Calculations on ZnSbBiS (P4/nmm) (at p = 3 GPa) with optB88-vdW yield a theoretical band gap of 0.0 eV.
With LDA, we obtain for KLaZr2O6 (Pmm2) a theoretical band gap of 3.2 eV.
Calculations on a two-dimensional crystal of GaSe with PW91 yield a theoretical band gap of 1.8 eV.
Calculations on HfSi5N8 (Pm) with HSE06@PBE yield a theoretical band gap of 4.4 eV.
Calculations on TiO2 (P3121) (+1% axial strain along [11-20] at fixed cross-section) with PBE+U yield a theoretical band gap of 3.9 eV. In experiments on unstrained TiO2 (anatase, I41/amd), the band gap is 3.3 eV (powder, UV-vis diffuse reflectance).
Calculations on Ir3Ge7-type Mo3Sb7 (at p = 4 GPa) with r²SCAN yield a theoretical band gap of 0.0 eV.
With r²SCAN, we obtain for Cs2HgInBr6 (P4/mmm) a theoretical band gap of 0.0 eV.
Calculations on alpha-PbO2-type SiO2 with HSE06@PBE yield a theoretical band gap of 7.3 eV. Experiment gives SiO2 (quartz, P3121) a band gap of 9.0 eV (approximate).
Calculations on Mg2Hg3O5 (Imm2) with PBEsol0 yield a theoretical band gap of 1.4 eV.
Calculations on Si3Ge2Sn (P3m1) ((0001) in-plane biaxial strain of +2.4%) with PBEsol yield a theoretical band gap of 0.0 eV.
With PW91, we obtain for TaNb3O8 (P2/m) a theoretical band gap of 0.0 eV.
With r2SCAN+D3(BJ), we obtain for Ga2SeS (P3m1) a theoretical band gap of 1.7 eV.
With GW (G₀W₀@PBE), we obtain for Ti2SiGeN4O2 (P1) (+1% biaxial strain in the (001) plane) a theoretical band gap of 4.3 eV.
With r²SCAN, we obtain for TiNbCN (Cm) a theoretical band gap of 0.0 eV.
With LAK, we obtain for Cs2LiSbCl6 (I4/mmm) a theoretical band gap of 3.5 eV.
With SCAN, we obtain for Ti6SnSb (P-6m2) (at p = 7.5 GPa) a theoretical band gap of 0.0 eV.
With PBE, we obtain for a two-dimensional crystal of MoReS3Se (-1% equibiaxial in-plane strain) a theoretical band gap of 0.0 eV.
Calculations on Ga2AlAs3 (P3m1) with LDA (VWN) yield a theoretical band gap of 0.5 eV.
Calculations on calcite-type MnCO3 ((10-10) in-plane biaxial strain of +2%) with SCAN yield a theoretical band gap of 3.5 eV.
With PBEsol, we obtain for MoCu5 (R-3c) ((0001) in-plane biaxial strain of +1.5%) a theoretical band gap of 0.0 eV.
With PBEsol, we obtain for GaAlAs2 (R3m) ((0001) in-plane biaxial strain of -0.8%) a theoretical band gap of 1.0 eV.
With LDA, we obtain for Ge8SSe3Te4 (Pm) ([010] axis strained uniaxially by +1.6%) a theoretical band gap of 0.4 eV.
With HSE06, we obtain for a two-dimensional crystal of WPtTe4 a theoretical band gap of 0.0 eV.
Calculations on AuPb2Sn2 (Ccc2) with r²SCAN yield a theoretical band gap of 0.0 eV.